Computed values

We ran PBEsol+DMFT on MgMnSe$_2$ (space group P$\bar{4}$m2, no. 115) (+2% biaxial strain in the (001) plane, other dimensions held) and found that its largest long-lived d-shell local moment in the paramagnetic state is 4.822 μ_B and its maximum equal-time d-shell moment is 4.840 μ_B. We ran rVV10 on C$_5$H$_3$Cl$_2$HgI$_2$Bi (space group C2/c, no. 15) and found that its reciprocal of the direction-averaged inverse hole effective mass is 2.914 m_0. We ran DFT (r2SCAN) on BaCaSi$_4$ (space group P6/mmm, no. 191) and found that its lattice constant a is 4.079 Å, its lattice parameter c is 18.85 Å, its mass density is 3.542 g/cc and its ⟨d$_{NN}$⟩ is 2.676 Å. When MgMnTeO6 (space group P312) (at 4 GPa) is calculated with DFT (LDA) (remark: not the ground state), the cell volume per atom is 10.1 Å³ per atom. When HfCr$_4$Al$_3$ (space group P4/mmm, no. 123) is calculated with MACE-MPA-0 (machine-learned potential), the elastic stiffness c44 is 87.54 GPa, the VRH Poisson's ratio is 0.235, the polycrystalline longitudinal elastic wave velocity v$_l$ is 5.443 km/s, the aggregate shear-wave velocity V$_S$ is 3.201 km/s and the Θ$_D$ (elastic) is 429.3 K. When NO$_2$ (space group P$\bar{1}$, no. 2) (at 4.5 GPa) is calculated with rVV10, the cell volume per atom is 10.7 Å³ per atom. Experimentally, NO2 (P21/c) at ambient pressure has a volume of 13.54 Å³/atom (228 K, diffraction). We ran r2SCAN+D3(BJ) on SrHgGeSe$_4$ (space group Ama2, no. 40) (at 3 GPa) and found that its effective mass of electrons is 0.43 m_0. We ran AM05 on CaIn2BaCl6 (space group R3) and found that its reciprocal of the direction-averaged inverse hole effective mass is 3.008 m_0. We ran DFT (LDA) on Ru$_2$CoSi (space group F$\bar{4}$3m, no. 216) (remark: doubtful: it includes the strain energy of another functional's geometry) and found that its heat of formation is 0.08 eV/atom. When PbBeZn$_2$S$_4$ (space group P3m1, no. 156) is calculated with DFT (PBEsol), the cell volume per atom is 20.6 Å³ per atom. We ran DFT (r2SCAN) on Ru3Cd7 (space group Im-3m) and found that its mass density is 8.775 g/cc, its ⟨d$_{NN}$⟩ is 2.747 Å, its lattice constant a is 9.379 Å and its mean bond length between the Ru site and its 9 nearest neighbours is 2.752 Å. When Hf$_3$Fe$_4$In (space group R$\bar{3}$m, no. 166) is calculated with MACE-MPA-0 (machine-learned potential), the heat of formation is -0.19 eV/atom. We ran EAM (force field) on Co3PdNi4 (space group C2/m) (-2% biaxial strain in the (100) plane) and found that its cell volume per atom is 11.4 Å³ per atom. We ran SevenNet-0 (machine-learned potential) on K2AlF6 (space group P-3m1) (at 15 GPa) and found that its cell volume per atom is 11.5 Å³ per atom. When C$_{16}$H$_{10}$HgN$_4$O$_2$ (space group P$\bar{1}$, no. 2) (at 1 GPa) is calculated with rVV10, the cell volume per atom is 9.8 Å³ per atom. When C16H10HgN4O2 (P-1) at ambient pressure is measured, the volume is 10.44 Å³/atom (85 K, diffraction). When Al$_3$BN$_3$P (space group Cm, no. 8) is calculated with mBEEF, the cell volume per atom is 11.2 Å³ per atom. When MgAg$_2$SiTe$_4$ (space group I$\bar{4}$2m, no. 121) (-1.5% uniaxial strain along [110]) is calculated with N12, the effective mass of electrons is 0.11 m_0. When Ga$_2$Al$_4$P$_5$As (space group Cm, no. 8) (+1% biaxial strain in the (001) plane) is calculated with DFT (r2SCAN), the reciprocal of the direction-averaged inverse hole effective mass is 0.312 m_0, the strain energy is 1.969 meV per atom and the average in-plane stress (tensile positive) is 1.566 GPa. When Ba$_3$ZnN$_2$O (space group P4/mmm, no. 123) is calculated with WC (remark: doubtful: it includes the strain energy of another functional's geometry), the heat of formation is -1.07 eV/atom. We ran PET-OMat-S (machine-learned potential) on YbPt$_5$ (space group Cm, no. 8) and found that its max. Γ phonon freq. (computed cell) is 247.2 cm⁻¹. When perovskite-type Mn$_4$C (space group Pm$\bar{3}$m, no. 221) (+3.6% uniaxial strain along [001], other dimensions held) is calculated with DFT (PBEsol) (remark: doubtful), the ⟨d$_{NN}$⟩ is 2.028 Å, the shortest center-to-vertex distance in the C coordination polyhedron is 1.860 Å and the longest C bond length in the first coordination shell is 1.927 Å. When calcium hexafluorosilicate (CaSiF6) (space group R-3) (under uniaxial strain of -2% in the [0001] direction) is calculated with SevenNet-l3i5+D3(BJ) (machine-learned potential) (remark: doubtful: this method may have relaxed the cell to another structure than the given one), the strain energy is 9.326 meV per atom and the σ (uniaxial, tension positive) is -0.366 GPa. We ran DFT (PBEsol) on HfFeCoIn (space group F$\bar{4}$3m, no. 216) and found that its lowest zone-center optical phonon frequency (negative if imaginary) is 171.3 cm⁻¹. We ran DFT (LDA) on RbCaH$_3$ (space group Pm$\bar{3}$m, no. 221) (+2.4% biaxial strain in the (001) plane, other dimensions held) and found that its computed minimum direct energy gap is 2.944 eV. We ran vdW-DF3-opt2 on Rb3KZn2Pb2 (space group Pm) (-1.5% biaxial strain in the (001) plane) (remark: doubtful: the gap is so narrow that the bands may be crossed or inverted) and found that its computed minimum direct energy gap is 0.295 eV. When In3AsS3 (space group Cm) is calculated with v2-sregTM, the median optical transition energy is 4.732 eV. When Ta9Ir (space group C2/m) is calculated with DFT (PBEsol), the cell volume per atom is 17.2 Å³ per atom. We ran r2SCAN+D3(BJ) on Li$_3$GaN$_2$ (space group Ia$\bar{3}$, no. 206) (-2% biaxial strain in the (110) plane) and found that its ⟨ε$_∞$⟩ is 4.686 and its polarization-averaged long-wavelength refractive index is 2.165. We ran SCAN+rVV10 on ZrS3 (space group P21/m) (-2.25% uniaxial strain along [001]) and found that its reciprocal of the direction-averaged inverse hole effective mass is 0.947 m_0. As measured, unstrained ZrS3 (P21/m) has a hole mass of 0.49 m_e (along a, nano-ARPES). When Sr$_8$Ir$_4$CoPd$_3$ (space group R3m, no. 160) is calculated with DFT (LDA), the net spin moment is 0.11 μB/atom. We ran PBEsol+SOC on VRhAu (space group I4mm, no. 107) (on the lattice of NbRhAu) and found that its density of states N(E) averaged over approximately E$_F$ ± 0.2 eV is 0.886 states/eV per atom, its highest spin magnetic moment among all atomic sites is 0.441 μ_B and its maximum on-site orbital magnetic moment (absolute value) is 0.007 μ_B. We ran optB88-vdW on Si (space group I4/mmm, no. 139) and found that its cell volume per atom is 15.6 Å³ per atom. In the lab, Si (Fd-3m) shows a volume of 20.02 Å³/atom (300 K, diffraction).